{"formula": "MgZnAsI", "sg": "P3m1, trigonal", "xc": "PBE+D3(BJ)", "density [g/cm3]": 4.253, "average nearest-neighbor distance [Å]": 2.557, "lattice parameter along the a axis [Å]": 4.196, "cell length c [Å]": 7.464, "average distance from the Mg site to the atoms in its nearest-neighbour shell [Å]": 2.504}
{"formula": "rock-salt CdS", "sg": "Fm-3m", "case": "started as rocksalt", "xc": "PBE+D3(BJ)", "density [g/cm3]": 6.019, "average nearest-neighbor distance [Å]": 2.711, "lattice parameter along the a axis [Å]": 5.422, "minimum pair distance r_min around Cd sites [Å]": 2.711, "experimental value": "a = 5.464 Å (powder); CdS (greenockite, P63mc): density 4.8 g/cm³ (specific gravity of mineral)"}
{"formula": "LaAlSi", "sg": "I41md, tetragonal", "xc": "DFT-r2SCAN", "density [g/cm3]": 4.682, "average nearest-neighbor distance [Å]": 2.716, "lattice parameter along the a axis [Å]": 4.334, "cell length c [Å]": 14.65, "⟨d_NN⟩ (Si site, 3-fold coordination) [Å]": 2.472, "experimental value": "a = 4.306, c = 14.664 Å (single crystal, 150 K, single-crystal X-ray diffraction)"}
{"formula": "RhCo3", "sg": "Cmc21, orthorhombic", "xc": "DFT-PBE", "density [g/cm3]": 9.781, "average nearest-neighbor distance [Å]": 2.515, "lattice parameter along the a axis [Å]": 8.271, "lattice parameter b [Å]": 5.137, "cell length c [Å]": 4.471, "⟨d_NN⟩ (Rh site, 12-fold coordination) [Å]": 2.568}
{"formula": "Cs2Ni3ZrF12", "sg": "R-3m, rhombohedral", "xc": "DFT-PBE", "density [g/cm3]": 4.125, "average nearest-neighbor distance [Å]": 2.123, "lattice parameter along the a axis [Å]": 7.428, "cell length c [Å]": 19.24, "⟨d_NN⟩ (Ni site, 4-fold coordination) [Å]": 1.996}
{"formula": "HfZrSi2", "sg": "Pmm2", "xc": "DFT-PBEsol", "density [g/cm3]": 7.660, "average nearest-neighbor distance [Å]": 2.613, "lattice parameter along the a axis [Å]": 3.758, "lattice parameter b [Å]": 14.91, "cell length c [Å]": 5.043, "average distance from the Zr site to the atoms in its nearest-neighbour shell [Å]": 2.922}
{"formula": "Ti", "sg": "Im-3m, cubic", "xc": "DFT-PBE", "density [g/cm3]": 4.607, "average nearest-neighbor distance [Å]": 2.820, "lattice parameter along the a axis [Å]": 3.256, "⟨d_NN⟩ (Ti site, 8-fold coordination) [Å]": 2.820, "experimental value": "density 4.4 g/cm³ (β, bcc, high-temperature phase), a = 3.32 Å (bcc)"}
{"formula": "In3Sr", "sg": "P63/mmc, hexagonal", "xc": "DFT-PBEsol", "density [g/cm3]": 6.535, "average nearest-neighbor distance [Å]": 3.192, "lattice parameter along the a axis [Å]": 7.109, "cell length c [Å]": 5.017, "⟨d_NN⟩ (In site, 12-fold coordination) [Å]": 3.382}